First-principles data

Na3N (Pnma) by r2SCAN → volume per atom 17.8 Å³ per atom [observed: Na3N (Pm-3m): volume = 26.37 Å³/atom (293 K, diffraction)]